compound  symmetry  case  method  remark  result  lab value
BaMgCu₂  No. 166  -  DFT (PBEsol)  -  lowest zone-center optical phonon frequency (negative if imaginary) 63.06 cm^-1; 300 K lattice-scattering resistivity in the basal plane 17.73 μΩ-cm; c-axis resistivity due to electron-phonon scattering at 300 K 41.42 μΩ-cm; total EPC strength λ 0.444; electron mean free path (EMFP) at 300 K 6.940 nm  -
Mg₂NiAg₃  No. 166  -  DFT (r2SCAN)  -  ρ_calc 6.791 g/cm³; ⟨dNN⟩ 2.741 Å; lattice constant a 5.384 Å; unit-cell parameter c 12.59 Å; mean distance d_avg of the 6 nearest atoms from the Ag site 2.665 Å  -
ordered Cs₀.₅Rb₁.₅S  No. 115  -  HSEsol  -  K0 18 GPa  -
Mg₂Ni₃As  No. 166  -  DFT (LDA)  -  ΔEf -0.35 eV/atom  -
BaAlAgGe₂  No. 119  -  DFT (PBEsol)  -  density of states N(E) averaged over approximately EF ± 0.2 eV 0.372 states/eV per atom; direction-averaged Drude plasma frequency 2.959 eV; basal-plane Drude plasma energy ħω_p 2.989 eV; Drude ħω_p (c-axis component) 2.898 eV; direction-averaged ρλ 30.61 10⁻¹⁶ Ω m²; bulk resistivity × MFP, basal plane 29.72 10⁻¹⁶ Ω m²  -
NbV2SiC4  P3m1  -  MACE-MPA-0 (machine-learned potential)  -  volume 11.9 Å3/atom  -
Zr₅In  No. 65  -  PET-OMat-S (machine-learned potential)  -  Voigt–Reuss–Hill shear modulus 27.83 GPa; E_Hill 75.27 GPa; Poisson's ratio (Voigt–Reuss–Hill average) 0.352; polycrystalline longitudinal sound velocity 4.202 km s⁻¹; transverse sound velocity vt of the polycrystalline aggregate 2.006 km s⁻¹; Debye temperature from elastic constants 236.7 K  -
TiW3B4  Pmm2  -  DFT (PBEsol)  -  density of states N(E) averaged over approximately EF ± 0.2 eV 0.340 states/eV per atom; Voigt–Reuss–Hill shear modulus 222.4 GPa; E_Hill 544.0 GPa; Poisson's ratio (Voigt–Reuss–Hill average) 0.223; polycrystalline longitudinal sound velocity 6.900 km s⁻¹; transverse sound velocity vt of the polycrystalline aggregate 4.120 km s⁻¹  -
Ba₃Se₂Te  No. 164  -  DFT (PBEsol)  -  volume 37.2 Å3/atom  -
NbIrLi  No. 189  -  SG4  doubtful  density of states N(E) averaged over approximately EF ± 0.2 eV 0.777 states/eV per atom  -
V₃C₂Si  No. 194  -  hybrid DFT (HSE06)  -  calculated energy gap 0.00 eV  -
AgHSe  No. 39  +1% biaxial strain in the (100) plane  rVV10  -  E_strained − E_unstrained 0.280 meV atom⁻¹; average in-plane stress (tensile positive) 0.211 GPa  -
Ni2PdZn3  P4/mmm  -  DFT (PBEsol)  -  volume 12.2 Å3/atom  -
Tl3BiTe4  I4/mmm  -  r2SCAN+SOC  -  calculated energy gap 0.00 eV  -
Al₂LaPtGa  No. 107  -  DFT (PBEsol)  -  ρ_calc 7.720 g/cm³; ⟨dNN⟩ 2.619 Å; lattice constant a 4.278 Å; unit-cell parameter c 10.76 Å; mean distance d_avg of the 8 nearest atoms from the Al site 2.805 Å  -
TlAuI₂  No. 12  -  DFT (r2SCAN)  -  lowest zone-center optical phonon frequency (negative if imaginary) 26.56 cm^-1; average high-frequency dielectric constant 5.097; long-wavelength refractive index n∞ averaged over polarisation directions 2.258  -
KZnAs  P-6m2  -  hybrid DFT (HSE06)  -  calculated energy gap 0.99 eV  -
GaAsSSe₃  No. 1  on the lattice of GaPSSe3  DFT (r2SCAN)  -  lowest zone-center optical phonon frequency (negative if imaginary) 55.28 cm^-1; average high-frequency dielectric constant 6.932; long-wavelength refractive index n∞ averaged over polarisation directions 2.633  -
RbMgSbI₆  No. 149  -  MACE-MPA-0 (machine-learned potential)  -  volume 48.6 Å3/atom  -
NaBiSTe  No. 160  -  hybrid DFT (HSE06)  -  calculated lowest direct band-gap energy E_dir 2.087 eV  -
TiPt3  I4/mmm  -  revTPSS  -  ΔEf -0.82 eV/atom  -
Be₅Zr  No. 191  -  DFT (r2SCAN)  -  lattice constant a 4.564 Å; unit-cell parameter c 3.462 Å; ρ_calc 3.625 g/cm³; ⟨dNN⟩ 2.252 Å  a = 4.564, c = 3.485 Å (CaCu5 type), density = 3.598 g/cm³ (X-ray density)
Ti₃TaSe₆Te₂  No. 10  on the lattice of Hf3TaSe6Te2  rVV10  -  lowest zone-center optical phonon frequency (negative if imaginary) -82.05 cm^-1  -
chalcopyrite ZnSiAs2  I-42d  at 2 GPa  hybrid DFT (HSE06)  -  calculated energy gap 1.74 eV  ZnSiAs2 (I-42d) at ambient pressure: band gap = 1.7 eV
L21 NbCo₂Al  -  +1.6% biaxial strain in the (001) plane, other dimensions held  hybrid DFT (HSE06)  -  density of states N(E) averaged over approximately EF ± 0.2 eV 0.303 states/eV per atom; spin polarization around the Fermi energy -26.68 %; largest on-site spin moment 1.520 μB; E_strained − E_unstrained 7.415 meV atom⁻¹; average in-plane stress (tensile positive) 5.166 GPa  unstrained NbCo2Al (Fm-3m): ordered moment = 0.67 μB (for Co)
Li₂Cu  No. 139  on the lattice of Ag2Cu  r2SCAN+D3(BJ)  -  density of states N(E) averaged over approximately EF ± 0.2 eV 0.376 states/eV per atom; mean carrier speed at the Fermi energy 7.001 10⁵ m/s  -
ZrPt₂S₂Te₄  No. 156  -  DFT (LDA)  -  density of states N(E) averaged over approximately EF ± 0.2 eV 0.390 states/eV per atom  -
lithium tetraiodoaluminate  No. 82  -1.5% biaxial strain in the (100) plane  TM  doubtful: the cell may not be fully relaxed  E_strained − E_unstrained 3.864 meV atom⁻¹; average in-plane stress (tensile positive) -0.459 GPa  -
Na₂LiSbSe₄  No. 82  -  DFT (r2SCAN)  -  εs 17.8  -
MgScZnSn  No. 216  -  DFT (r2SCAN)  -  volume 20.3 Å3/atom  -
Sc₆InGaN₈  No. 160  -  DFT (PBEsol)  -  K0 210 GPa  -
Be₃Zn₅S₅Se₃  No. 156  -  LAK  doubtful: it includes the strain energy of another functional's geometry  ΔEf -0.97 eV/atom  -